Computed values

| formula | space group | method | bulk modulus [GPa] | measured |
|---|---|---|---|---|
| Al2 As1 Ga2 P3 | Pmm2, no. 25 | PET-OMat-S (machine-learned potential) | 74 | - |
| C3 Hf2 Ti1 | P2/m, no. 10 | SevenNet-l3i5 (machine-learned potential) | 236 | - |
| ordered InSe0.5S0.5 | R3m, no. 160 | PBE+D3(BJ) | 29 | - |
| P1 S1 Y2 | P4/mmm, no. 123 | SevenNet-0 (machine-learned potential) | 90 | - |
| Al3 As4 Ga3 Sb2 | Cm, no. 8 | GGA-PBE | 57 | - |
| ordered In0.5Al1.5O3 | R3, no. 146 | SevenNet-l3i5 (machine-learned potential) | 202 | - |
| C4 Si3 Ti1 | P3m1, no. 156 | GGA-PBE | 196 | - |
| cadmium(II) telluride | - | GGA-PBEsol | 41 | bulk modulus = 42 GPa (zincblende, powder, high-pressure XRD) |
| CoPtSi2 | Pmc21 | GGA-PBE | 187 | - |
| C2 Si1 W1 | R3m, no. 160 | PET-OMAD-S (machine-learned potential) | 229 | - |
| Co1 Na2 O4 Ru1 | C2/m, no. 12 | PET-OMat-S (machine-learned potential) | 94 | - |
| Co1 Mo1 Ta2 | Fm-3m, no. 225 | GGA-PBE | 218 | - |
| Pd1 Pt1 Si2 | Pmc2_1, no. 26 | MACE-MPA-0 (machine-learned potential) | 166 | - |
| Ag1 Co1 Sb2 | P-3m1, no. 164 | SevenNet-0 (machine-learned potential) | 95 | - |
| Hf1 Mo2 W2 Zr1 | Imm2, no. 44 | SevenNet-0 (machine-learned potential) | 205 | - |
| C1 Hf2 N1 | P4/mmm, no. 123 | SevenNet-0 (machine-learned potential) | 256 | - |